At the DFT-r2SCAN level, Zr48CrSi15 (P1, #1) shows a calculated band gap E_g of 0.00 eV.
At the r2SCAN+rVV10 level, Sc5SbS4 (Immm, #71) shows a magnetic moment of 0.00 μB/atom.
According to DFT-r2SCAN, Fe31RhPd32 (I4/mmm, #139) has a bulk modulus of 176 GPa.
At the r2SCAN0 level, Hf7Sn8VF48 (I4/mmm, #139) shows a ΔE_f of -3.39 eV per atom.
At the r2SCAN+rVV10 level, chalcopyrite CuAlS2 (I-42d) shows a surface energy of the most stable (001) termination of 0.971 J m⁻².
At the DFT-r2SCAN level, the (321) surface of Ta2V3Si3 (Ibam) shows a workfunction of 4.27 eV.
According to DFT-r2SCAN, the (10-11) surface of BaAg2SnS4 (P3121) has a surface energy of 0.46 J m⁻².
According to DFT-r2SCAN, TiNbSbO6 (Pna21, #33) has a calculated density of 5.13 g/cm3, a formation energy with respect to competing phases of 58 meV per atom and an E_coh of 5.98 eV per atom.
At the r2SCAN+rVV10 level, CuPt2Se4 (P2/m, #10) shows an atomic volume of 20.4 Å3/atom.
According to r2SCAN+rVV10, CuScS2 (P3m1, #156) has an atomic volume of 17.9 Å3/atom. As measured, it has a volume of 18.40 Å³/atom (diffraction).
According to r2SCAN with spin-orbit coupling, by independent particles and with the shift to HSE06's gap, where absorption reaches 1 per μm, Ag3CuIr4(SO4)8 (C2/m, #12) (gap: HSE06, wavelength: 589, thickness: 500) has an E(α = 1 μm⁻¹) with SOC of 2.71 eV.
According to r2SCAN+rVV10, LiCN5H2 (P21/c, #14) has a magnetic moment of 0.00 μB/atom.
At the DFT-r2SCAN level, the (010) surface of TiV4W (C2/m) shows a workfunction of 4.61 eV.
At the DFT-r2SCAN level, Ba16Ag8Sc7GaO32 (I4/mmm, #139) shows a magnetic moment of 0.00 μB/atom.
At the DFT-r2SCAN level, a dilute Ta solute in HfZr3C4 (Pm-3m, #221) shows a Ta solution energy E_sol of -1.82 eV, a dissolution energy of tantalum at saturation of -0.09 eV and a ΔV per Ta atom of -4.7 Å^3.
According to DFT-r2SCAN, the (01-1) Bi16SiO19(SO3)7 surface (P1, #1) has a surface energy of 0.50 J m⁻².
At the DFT-r2SCAN level, the (131) NaTlBaO3 surface (C2/c, #15) shows a surface energy of 0.60 J m⁻².
At the r2SCAN+rVV10 level, KY2AgS4 (Cmcm, #63) shows a calculated density of 3.99 g/cm3, a formation energy with respect to competing phases of 26 meV per atom and an E_coh of 4.99 eV per atom.
According to DFT-r2SCAN, VCo (Pm-3m, #221) has a bulk modulus of 210 GPa.
At the the study of a defect (r2SCAN, against HSE06's band edges) level, Pd_Al in InAl3P4 (P-43m, #215) shows a defect formation enthalpy at mid-gap E_F under the growth conditions most favourable to the defect of 2.32 eV.
At the DFT-r2SCAN level, the (100) Mg2SeS surface (P-4m2, #115) shows a surface energy of 0.60 J m⁻².
According to r2SCAN+U, ErMoF6 (P312) (remark: 4f moments left out; the magnetic order is undecided) has a magnetic moment of 0.38 μB/atom.
According to DFT-r2SCAN, Ag2MgGeO4 (Pc, #7) has an ion-clamped dielectric constant (r²SCAN) of 4.06.
According to r2SCAN+rVV10, CuGaSnSe4 (I-4, #82) has a ΔE_f of -0.50 eV per atom.
According to r2SCAN+D4, Y3ZnC3 (Pmma, #51) has a calculated density of 4.93 g/cm3, a formation energy with respect to competing phases of 26 meV per atom and a N(E_F) of 0.27 per eV per atom.
According to DFT-r2SCAN, the (10-14) surface of Sc2GeS (R-3m) has a workfunction of 4.02 eV.
At the DFT-r2SCAN level, BaHfF6 (Cmme) shows a ΔE_ads(CO) with the XC functional of this run of -0.239 eV and a CO bond length after adsorption of 1.123 Å.
At the r2SCANh level, Zn15PtO16 (Cm, #8) shows a calculated band gap E_g of 1.43 eV.
At the DFT-r2SCAN level, NaMgBO3 (C2/m) shows a calculated band gap E_g of 4.58 eV.
According to r2SCAN+rVV10, BeHfTe (P63/mmc, #194) has a magnetic moment of 0.00 μB/atom.
According to r2SCAN+rVV10, LiHg12 (Im-3, #204) has an area fraction of {100} facets in the Wulff shape of 0.0 %.
At the DFT-r2SCAN level, KLaSe4 (P4/nbm) shows a ΔE_f of -1.42 eV per atom.